Calculated properties

Pt2NCl (P42), +1.5% biaxial strain in the (001) plane by PBE (remark: doubtful) -> volume 21.4 Å³ per atom
ZrMoN2 (P-6m2) by PBEsol -> volume 12.6 Å³ per atom
fluorite-type cobalt disilicide (Fm-3m) by PBE -> volume 12.9 Å³ per atom [lab value: volume = 12.87 Å³/atom (diffraction)]
SnCd2Se2Te (P-3m1) by PBE -> volume 27.0 Å³ per atom
ordered W0.5Mo0.5S1.75Se0.25 (Pm), -0.5% biaxial strain in the (001) plane by GFN1-xTB (tight binding) -> volume 17.3 Å³ per atom
Li2HgSi2O6 (R-3) by MACE-MPA-0 (machine-learned potential) -> volume 14.3 Å³ per atom
SnBi4Te7 (P-3m1), +1.5% biaxial strain in the (0001) plane by rev-vdW-DF2 -> volume 34.7 Å³ per atom
MnFePd (I4mm) by PBE -> volume 13.1 Å³ per atom
anatase-type iridium dioxide by PET-MAD-S 1.6 (machine-learned potential) -> volume 12.1 Å³ per atom [lab value: IrO2 (P42/mnm): volume = 10.68 Å³/atom (diffraction)]
AuCuSn2 (P-3m1), +1.5% uniaxial strain along [1-100] by PET-OMAD-S (machine-learned potential) -> volume 20.4 Å³ per atom
ilmenite-type MgGeO3 (R-3) by PBE+D3(BJ) -> volume 10.1 Å³ per atom [lab value: volume = 9.67 Å³/atom (diffraction)]
ZrSiC2 (P63mc), -1% biaxial strain in the (0001) plane by optB88-vdW -> volume 13.2 Å³ per atom
ordered InP0.5As0.5 (P-4m2), +1.5% biaxial strain in the (001) plane by LDA -> volume 26.6 Å³ per atom
TiSiO4 (Cmmm), -2% biaxial strain in the (001) plane by PBE -> volume 9.1 Å³ per atom
ordered ZnS0.5Se0.5 (F-43m) by AM05 -> volume 20.9 Å³ per atom
ordered Cs0.5Li0.5CuI3 (I-4m2), at 1.5 GPa by r2SCAN -> volume 34.2 Å³ per atom